- NaMnH<sub>4</sub>(010) slab in Cmmm, No. 65, 10.2 Å thick layer: PBEsol work function 4.54 eV
- CrPt<sub>3</sub>Se<sub>8</sub>, 2D sheet: PBE (remark: not the ground state; doubtful) density of states within about 0.4 eV of the Fermi level 0.393 states/eV per atom, spin polarisation near the Fermi level 43.21 %
- WMoN<sub>2</sub>(100) slab in Pnnm, No. 58, 7.3 Å thick layer: PBE+rVV10L (remark: doubtful: it includes the strain energy of another functional's geometry) surface energy 2.45 J/m²
- BeZnSe2 in I-42d, In substituting for Zn, 1 in 8: PET-OMat-S (machine-learned potential) substitution energy 1.40 eV
- alpha-quartz SiO2 in P3221: revPBE volume 13.8 Å³ per atom; vs measured: volume 13.03 Å³/atom (diffraction)
- AlBNP in Cm, No. 8: PBE density of states within about 0.2 eV of the Fermi level 0.129 states/eV per atom
- GaAlAsSb in P3m1: SevenNet-0 (machine-learned potential) volume 27.0 Å³ per atom
- R-Nb<sub>2</sub>O<sub>5</sub>(100) slab in C2/m, No. 12, 6.5 Å thick layer: revPBE surface energy 0.58 J/m²
- HfO2 in P42/nmc, (100) surface, 3.6 Å film: PBE electron affinity 2.17 eV; vs measured: HfO2 (phase not stated): electron affinity 2.7 eV
- MgZn<sub>3</sub>S<sub>3</sub>Se(11-20) slab in R3m, No. 160, 9.9 Å thick layer: PBE mean distance to the nearest neighbour 2.346 Å, distance between the film's outermost nuclei 8.419 Å, shortest distance between two atoms 2.261 Å
- Na2Ag3Cl5 in C2/m, (010) surface, 3.9 Å film: PBE+D3 electron affinity 2.49 eV
- Y<sub>2</sub>GaSc<sub>9</sub>N<sub>12</sub> in C2/m, No. 12: PBE volume 12.0 Å³ per atom
- ScAlN<sub>2</sub>(110) slab in P4/mmm, No. 123, 8.7 Å thick layer: r2SCAN (remark: doubtful: it includes the strain energy of another functional's geometry) surface energy 1.12 J/m²
- Si<sub>2</sub>C(010) slab in C222<sub>1</sub>, No. 20, 11.0 Å thick layer: PBE (remark: doubtful: the cells may differ in a second way, such as a distortion that only some of them made, so their differences needn't come from the stated change) work function 4.73 eV
- Mg3ZnO4 in P4/mmm, (110) surface, 10.6 Å film: r2SCAN+D4 ionization energy 4.90 eV
- Pd<sub>3</sub>RuPt<sub>2</sub>Si<sub>3</sub> in Amm2, No. 38: vdW-DF-C09 density of states within about 0.4 eV of the Fermi level 0.474 states/eV per atom